First-principles data

PbSn2PoTe2 [I4/mmm] was studied in DFT-HSE06, where its calculated bandgap energy equals 0.3 eV.

Within DFT-r2SCAN, MgZn5Be4S10 [Cm] is found to have a calculated bandgap energy of 3.4 eV.

Within DFT-HSE06, GdMgRuB6 [P2/m] is found to have a calculated bandgap energy of 0.0 eV.

Within DFT-HSE06, Ag2GaAlTe4 [I-42m] is found to have a calculated bandgap energy of 1.0 eV.

ZrNiGe [P-62m] was studied in DFT-HSE06, where its calculated bandgap energy equals 0.0 eV.

Within DFT-HSE06, Cs2TlCuTiTe4 [P212121] is found to have a calculated bandgap energy of 2.2 eV.

Within G0W0 with spin-orbit coupling, Cs2LiVO4 [Cmc21] is found to have a calculated bandgap energy of 6.8 eV. When it is measured, the band gap is 3.7 eV (orthorhombic Cmc21, powder, UV-vis-NIR diffuse reflectance).

Within DFT-HSE06, MgMn4S5 [R-3m] is found to have a calculated bandgap energy of 3.0 eV.